[DFT (PBE)] Ruddlesden-Popper Sr2HfO4, -0.8% biaxial strain parallel to (100): volume = 15.3 Å³ per atom
[r2SCAN meta-GGA] TiTaW6 [Pmmm, orthorhombic], -0.8% biaxial strain parallel to (001): volume = 16.0 Å³ per atom
[DFT (PBEsol)] BaCaHf2O6 [P4/mmm, tetragonal], under an applied pressure of 9 GPa: volume = 13.3 Å³ per atom
[MACE-MPA-0 (machine-learned potential)] SnGeS2 [Cm], +1.5% biaxial strain in the (001) plane: volume = 23.5 Å³ per atom
[MACE-MPA-0 (machine-learned potential)] Ag7CuNi4Sn4 [Pm], -1% biaxial strain in the (010) plane: volume = 16.7 Å³ per atom
[TPSS] SnSiO4 [P21/c, monoclinic]: volume = 9.9 Å³ per atom
[rigid-ion Morse (force field)] SnSi3O8 [C2/m], +2% biaxial strain in the (010) plane: volume = 9.4 Å³ per atom
[DFT-LDA] LiCaAlP2 [Pmmm, orthorhombic], -1.5% biaxial strain parallel to (001) (remark: doubtful: it relaxed to a cell whose proportions differ from the given one's by over 8%): volume = 22.3 Å³ per atom
[PBE+D3(BJ)] InS [C2/m]: volume = 23.0 Å³ per atom [measured: InS (Pnnm): volume 23.29 Å³/atom (diffraction)]
[Stillinger-Weber (force field)] cubic CdTe, under uniaxial strain of +1% in the [001] direction: volume = 34.6 Å³ per atom [measured: unstrained CdTe (F-43m): volume 34.01 Å³/atom (diffraction)]
[DFT (PBEsol)] Ba2NbZrO6 [P4/mmm], -3% biaxial strain in the (100) plane: volume = 13.6 Å³ per atom
[PET-OMat-S (machine-learned potential)] CoGe [F-43m, cubic]: volume = 18.2 Å³ per atom
[PET-OMat-S (machine-learned potential)] MnMoO4 [Cmmm, orthorhombic], -0.5% biaxial strain parallel to (010): volume = 11.4 Å³ per atom [measured: unstrained MnMoO4 (C2/m): volume 14.23 Å³/atom (diffraction)]
[GFN1-xTB (tight binding)] B3PAs2 [Imm2, orthorhombic]: volume = 12.7 Å³ per atom
[PBE+D3(BJ)] cristobalite-type BAsO4, -3% biaxial strain parallel to (001): volume = 11.1 Å³ per atom [measured: unstrained BAsO4 (I-4): volume 11.26 Å³/atom (diffraction)]
[r2SCAN meta-GGA] TaNbN2 [Pm, monoclinic], under uniaxial strain of +1% in the [100] direction: volume = 11.5 Å³ per atom